Calculated properties

rMS-RPBEl run on MnGeN2 [P63/mmc] finished: atomic volume = 11 Å³ per atom
PET-OMat-S (machine-learned potential) run on strontium zinc bismuth hydride SrZnBiH [P3m1] finished: atomic volume = 23 Å³ per atom
PET-OMat-S (machine-learned potential) run on titanium iron oxide TiFeO₃ [Pm3̄m] finished: atomic volume = 11 Å³ per atom; vs experimental value: TiFeO3 (R-3): volume 10.53 Å³/atom (diffraction)
DFT-r2SCAN run on V5S4 [I4/m], +1.2% biaxial strain in the (100) plane finished: atomic volume = 14 Å³ per atom; vs experimental value: unstrained V5S4 (I4/m): volume 14.47 Å³/atom (diffraction)